Calculated properties

According to PET-OMAD-S (machine-learned potential), antifluorite dipotassium monoxide has a vL (polycrystal) of 4.378 km/s, a vt (polycrystal) of 2.251 km/s and a θD from the mean sound velocity of 271.4 K.
At the PBEsol level, zincblende zinc monosulfide (ε_[110] = -1%, uniaxial) shows a vL (polycrystal) of 5.476 km/s, a vt (polycrystal) of 2.852 km/s and a θD from the mean sound velocity of 355.5 K. As measured, unstrained ZnS (F-43m) has a transverse speed of sound of 2.776 km/s (295 K, Voigt-Reuss-Hill average of measured elastic constants). As measured, unstrained ZnS (sphalerite, F-43m) has a longitudinal speed of sound of 5.31 km/s (mean value for mineral). As measured, unstrained ZnS (zincblende, F-43m) has a Debye temperature of 339 K (calorimetric, low-temperature limit).
According to PET-OMAD-S (machine-learned potential), Ga4SbP3 [P-43m] has a vL (polycrystal) of 5.155 km/s, a vt (polycrystal) of 2.956 km/s and a θD from the mean sound velocity of 348.9 K.
According to SevenNet-l3i5 (machine-learned potential), Ir (iridium) has a vL (polycrystal) of 4.859 km/s, a vt (polycrystal) of 2.365 km/s and a θD from the mean sound velocity of 324.0 K. When Ir (Fm-3m) is measured, the longitudinal speed of sound is 5.38 km/s (298 K), the transverse speed of sound is 3.29 km/s (polycrystal) and the Debye temperature is 420 K (calorimetric, limit T to 0 K).
According to PBEsol, layered LiO₂Rh [R3̄m] (ε_[112̄0] = +0.8%, uniaxial) has a vL (polycrystal) of 5.596 km/s, a vt (polycrystal) of 2.843 km/s and a θD from the mean sound velocity of 450.1 K.
According to PBEsol, La3LuS4 [Pm-3m] has a vL (polycrystal) of 4.858 km/s, a vt (polycrystal) of 2.596 km/s and a θD from the mean sound velocity of 302.8 K.
At the PET-OMAD-S (machine-learned potential) level, Cu (copper) (at a pressure of 1.5 GPa) shows a vL (polycrystal) of 4.948 km/s, a vt (polycrystal) of 2.389 km/s and a θD from the mean sound velocity of 357.3 K. In the lab, Cu (3-layer polytype, Fm-3m) at ambient pressure shows a Debye temperature of 315 K (calorimetric, fitted where Cm = half of 3R). In the lab, Cu (Fm-3m) at ambient pressure shows a longitudinal speed of sound of 5010 m/s (298 K, rolled) and a transverse speed of sound of 2325 m/s (298 K, annealed).
According to PBEsol, cubic Fe₃ReTi₄ [Im3̄m] has a vL (polycrystal) of 6.410 km/s, a vt (polycrystal) of 3.480 km/s and a θD from the mean sound velocity of 491.0 K.
At the PBEsol level, rocksalt barium monoselenide shows a vL (polycrystal) of 3.731 km/s, a vt (polycrystal) of 2.117 km/s and a θD from the mean sound velocity of 213.7 K.
According to PBEsol, antifluorite Na2S [Fm-3m] (-2% biaxial strain in the (001) plane) has a vL (polycrystal) of 5.494 km/s, a vt (polycrystal) of 3.120 km/s and a θD from the mean sound velocity of 367.3 K.
According to PET-OMAD-S (machine-learned potential), cubic AuSb₂ (gold diantimonide) [Pa3̄] (at a pressure of 2 GPa) has a vL (polycrystal) of 3.540 km/s, a vt (polycrystal) of 1.583 km/s and a θD from the mean sound velocity of 183.9 K. In experiments on AuSb2 (Pa-3) at ambient pressure, the Debye temperature is 152 K (from 197Au recoil-free fraction, Mössbauer recoil-free fraction).
At the GFN1-xTB (tight binding) level, cubic AgI (silver monoiodide) [F4̄3m] shows a vL (polycrystal) of 3.167 km/s, a vt (polycrystal) of 1.315 km/s and a θD from the mean sound velocity of 134.2 K. In the lab, it shows a longitudinal speed of sound of 2.28 km/s (B3, polycrystal), a transverse speed of sound of 0.86 km/s (B3, polycrystal) and a Debye temperature of 134 K (zincblende).
According to PET-OMAD-S (machine-learned potential), MgO (magnesium monoxide) has a vL (polycrystal) of 9.657 km/s, a vt (polycrystal) of 5.963 km/s and a θD from the mean sound velocity of 928.4 K. In the lab, MgO (Fm-3m) shows a longitudinal speed of sound of 9.71 km/s (Voigt-Reuss-Hill average of measured elastic constants), a transverse speed of sound of 6.046 km/s (rock salt, 298 K, Hill average of single-crystal elastic constants, ultrasonic pulse) and a Debye temperature of 946 K (limit as T approaches 0 K).
At the PBEsol level, alpha-GeTe [R3m] (+2% biaxial strain in the (11-20) plane) shows a vL (polycrystal) of 3.456 km/s, a vt (polycrystal) of 2.132 km/s and a θD from the mean sound velocity of 233.4 K. When unstrained GeTe (R3m) is measured, the longitudinal speed of sound is 3437 m/s and the transverse speed of sound is 1.8 km/s (polycrystal, resonant ultrasound spectroscopy). When unstrained GeTe (trigonal, distorted NaCl, R3m) is measured, the Debye temperature is 205 K (calorimetric, 3-D Debye fit to heat capacity, 50 K to room temperature).
According to PBEsol, zinc-blende GaAs [F-43m] (-2.4% uniaxial strain along [110]) has a vL (polycrystal) of 4.957 km/s, a vt (polycrystal) of 2.843 km/s and a θD from the mean sound velocity of 333.6 K. As measured, unstrained GaAs (F-43m) has a longitudinal speed of sound of 5.24 km/s and a transverse speed of sound of 3.35 km/s (300 K). As measured, unstrained GaAs (cubic, F-43m) has a Debye temperature of 344 K.
According to PET-OMAD-S (machine-learned potential), cubic PbPd₃ [Pm3̄m] has a vL (polycrystal) of 3.983 km/s, a vt (polycrystal) of 1.958 km/s and a θD from the mean sound velocity of 257.3 K.